Computed values

We ran DFT (PBE) on Cd5HgZn2Se8 (P3m1) (-2% uniaxial strain along [0001]) and found that its total energy per atom referenced to zero strain is 2.390 meV per atom and its axial stress under uniaxial loading (tensile positive) is -1.261 GPa.
We ran DFT (PBEsol) on TiSi5N8 (F-43m) and found that its frequency of the lowest Γ-point optical mode (negative values denote imaginary frequencies) is 286.4 cm^-1, its mean high-frequency relative permittivity is 6.620, its n∞ (orientational average) is 2.573 and its extraordinary minus ordinary refractive index is 0.000.
When aluminum selenide (R3) is calculated with PBEsol+D3(BJ) (remark: doubtful), the direction-averaged hole mass mh (harmonic mean) is 0.506 m_e.
When Sn2CGe (R3m) is calculated with SevenNet-l3i5 (machine-learned potential) (remark: without LO-TO splitting), the highest phonon wavenumber at q = 0 (without LO–TO splitting) is 571 cm^-1.
When Sn3Ge4Te7 (C2/m) (+1.5% biaxial strain in the (010) plane) is calculated with PET-MAD-S 1.6 (machine-learned potential), the total energy per atom referenced to zero strain is 3.103 meV per atom and the mean in-plane stress σ∥ (positive = tensile) is 1.101 GPa.
We ran DFT (r2SCAN) on Pb8S3Se5 (P2/m) and found that its heat of formation is -0.7 eV per atom.
We ran DFT (PBEsol) on cesium silver bismuth bromide (P4/mmm) (ε_[100] = +1.5%, uniaxial) and found that its volume per atom is 36 Å^3/atom.
We ran hybrid DFT (HSE06) on Al5P3As2 (I-4m2) and found that its calculated bandgap is 2.2 eV.
When Al2PAs (Cm) is calculated with GFN1-xTB (tight binding), the G_Hill is 33.66 GPa, the polycrystalline Young's modulus (Hill) is 86.79 GPa, the VRH Poisson's ratio is 0.289, the empirical Vickers hardness estimate is 5.082 GPa, the longitudinal wave speed cL in a polycrystal is 6.058 km s⁻¹ and the vt (polycrystal) is 3.298 km s⁻¹.
When half-Heusler lithium zinc nitride is calculated with DFT (PBE), the direction-averaged hole mass mh (harmonic mean) is 0.214 m_e, the G_Hill is 83.74 GPa, the polycrystalline Young's modulus (Hill) is 201.7 GPa, the stiffness matrix element C11 is 268.5 GPa and the stiffness matrix element C12 is 36.39 GPa.
When KLiTe2 (P63/mmc) (under 1 GPa) is calculated with PET-OMAD-S (machine-learned potential) (remark: without LO-TO splitting), the highest phonon wavenumber at q = 0 (without LO–TO splitting) is 206 cm^-1.
We ran DFT (r2SCAN) on SnGeSi2O8 (P2/m) (biaxial ε∥ = +2.4%, (001) plane) and found that its calculated direct band gap is 2.508 eV.
When Ag4PdNiSn2 (Pm) is calculated with DFT (PBEsol), the volume per atom is 17 Å^3/atom.
We ran DFT (PBEsol) on an atomically thin sheet of Zr2Sn2SSe7 and found that its DOS within ~0.2 eV of EF is 0.195 states/eV per atom.
When MgZn3O4 (Pm) (strained +0.75% in shear between [001] and [100]) is calculated with CHGNet 0.3.0 (machine-learned potential), the total energy per atom referenced to zero strain is 0.074 meV per atom and the shear stress component is 0.256 GPa.
We ran DFT (PBE) on BaPbTi2O6 (Amm2) (remark: doubtful) and found that its electron band mass is 0.81 m_e.
We ran PET-OMat-S (machine-learned potential) on Al4P3As (Amm2) (-2.4% biaxial strain in the (001) plane) and found that its frequency of the lowest Γ-point optical mode (negative values denote imaginary frequencies) is 70.95 cm^-1.
When BaSrHf2O6 (R3m) (at the lattice parameters of BaSrTi2O6) is calculated with GW (G0W0@PBEsol), the calculated direct band gap is 5.507 eV.
We ran DFT (PBE) on zirconium germanate (P4/nbm) and found that its ε(0) is 21.
When NbTi (Pm-3m) is calculated with rVV10, the volume per atom is 18 Å^3/atom.
When wurtzite mercury selenide is calculated with Stillinger-Weber (force field), the G_Hill is 18.83 GPa, the polycrystalline Young's modulus (Hill) is 50.37 GPa, the stiffness matrix element C11 is 78.13 GPa, the stiffness matrix element C12 is 40.25 GPa, the stiffness matrix element C13 is 36.44 GPa and the stiffness matrix element C33 is 81.95 GPa. Experiment gives HgSe (F-43m) a shear modulus of 14.8 GPa (isotropic average of measured elastic constants).
When Pb3S2Se (P-3m1) is calculated with B3LYP, the calculated bandgap is 1.5 eV.
We ran PET-OMat-S (machine-learned potential) on MnZn3SeTe3 (Amm2) (remark: without LO-TO splitting) and found that its highest phonon wavenumber at q = 0 (without LO–TO splitting) is 192 cm^-1.
When InLiO (P4/mmm) (biaxial ε∥ = -0.75%, (001) plane) is calculated with DFT (PBEsol), the lattice strain perpendicular to the (001) planes is 0.143 %.